Formula  Space group  Case  Method  Remark  Result  measured
InAlN2  R3m  at 1.5 GPa  PET-OMat-S (machine-learned potential)  -  volume per atom 13 Å³/atom  -
Fe<sub>2</sub>Co<sub>5</sub>Pt<sub>3</sub>  P3m1, trigonal  -  SevenNet-0 (machine-learned potential)  without LO-TO splitting  top zone-centre optical mode 313 cm-1  -
SnPtS<sub>2</sub>Se<sub>2</sub>  -  two-dimensional crystal, in-plane uniaxial ε = +1%, ⊥ shortest lattice translation  DFT (r2SCAN)  -  direction-averaged hole mass m<sub>h</sub> (harmonic mean) 0.417 mₑ; strain energy per atom 0.903 meV/atom; uniaxial membrane stress (negative in compression) 0.780 N/m  -
Ba<sub>2</sub>NiTl<sub>2</sub>O<sub>6</sub>  Aea2, orthorhombic  -  DFT (r2SCAN)  -  max. atomic spin moment m<sub>s</sub> 1.490 μB  -
TiPdSi<sub>4</sub>  Amm2, orthorhombic  -  SevenNet-l3i5 (machine-learned potential)  without LO-TO splitting  top zone-centre optical mode 374 cm-1  -
Hf1 Nb1 O6 Sr2  No. 123  -  MACE-MPA-0 (machine-learned potential)  -  formation energy -3.2 eV/atom  -
B27-TiB  -  (001) in-plane biaxial strain of -0.8%  DFT (PBEsol)  -  volume per atom 10 Å³/atom  unstrained TiB (Pnma): volume = 10.67 Å³/atom (diffraction)
BiSe  P6<sub>3</sub>/mmc, hexagonal  -  PBE+D4  doubtful: it includes the strain energy of another functional's geometry  formation energy -0.2 eV/atom  BiSe (P-3m1): formation enthalpy = -44 kJ/mol (298.15 K, solution calorimetry)
ordered NiGe<sub>0.5</sub>Si<sub>0.5</sub>  P2<sub>1</sub>/m, monoclinic  pressurized to 8 GPa  DFT (PBE)  -  N(E<sub>F</sub>) 0.247 states/eV per atom  -
HfPtS<sub>4</sub>  P2/m, monoclinic  -3.6% (100) biaxial strain, out-of-plane dimension fixed  rev-vdW-DF2  doubtful  effective mass of electrons 0.61 mₑ  -
PSe  P-3m1, trigonal  +1.5% uniaxial deformation along [11-20]  DFT (LDA)  -  volume per atom 19 Å³/atom  -
B20 MnSi  P213  +3% biaxial strain in the (111) plane  rSCAN  doubtful  volume per atom 12 Å³/atom  unstrained MnSi (P213): volume = 11.82 Å³/atom (diffraction)